formula & space group & system & functional & result & experiment \\
\hline
NaLi2YP2 & P-3m1 & - & HSE06 & calculated minimum vertical band gap 2.102 eV; directionally averaged hole effective mass (harmonic mean) 0.314 mₑ & - \\
Hf2Ir2BiSb & P-4m2 & - & HSE06 & calculated minimum vertical band gap 0.863 eV & - \\
hexagonal beta-CuCNS & - & +5.4% shear strain between [0001] and [1-100] & DD-r2SCANH & calculated minimum vertical band gap 4.312 eV & CuCNS (rhombohedral beta-CuCNS, R3m): smallest direct gap = 3.84 eV (film, UV-vis absorption) \\
RuAsTe & P21/c, monoclinic & - & r2SCAN+D3(BJ)+SOC & calculated minimum vertical band gap 1.372 eV & - \\
F & C2/m, monoclinic & at 4.5 GPa & HSE06+D3 & calculated minimum vertical band gap 5.609 eV & - \\
MgZn5S3Se3 & P3m1, trigonal & +2.4% biaxial strain in the (0001) plane & HSE06 & calculated minimum vertical band gap 2.743 eV & - \\
PoGa2S4 & I4/m & +3.6% biaxial strain in the (001) plane, other dimensions held & RS-DDH & calculated minimum vertical band gap 2.897 eV & - \\
MgSe & R3m, rhombohedral & +0.8% uniaxial strain along [1-100] & HSE06 & calculated minimum vertical band gap 3.625 eV & unstrained MgSe (zinc blende, F-43m): band gap = 4.05 eV (300 K) \\
In4NP3 & P-4m2, tetragonal & - & GW (G0W0@r2SCAN) & calculated minimum vertical band gap 0.473 eV & - \\
Rb2CsNbO4 & I-42m, tetragonal & - & HSE06 & calculated minimum vertical band gap 4.838 eV; G_Hill 7.81 GPa; isotropic Young's modulus in the Voigt–Reuss–Hill (VRH) scheme 21.38 GPa; C11 45.05 GPa; C12 20.63 GPa; C13 25.32 GPa & - \\
rhombohedral BaTiO3 & - & at 15 GPa & LDA & calculated minimum vertical band gap 1.928 eV & BaTiO3 (tetragonal, P4mm) at ambient pressure: smallest direct gap = 3.05 eV (single crystal, 298 K, from k^2 extrapolation, optical absorption edge) \\
delafossite CuInO2 & R-3m & - & HISS & calculated minimum vertical band gap 3.693 eV & - \\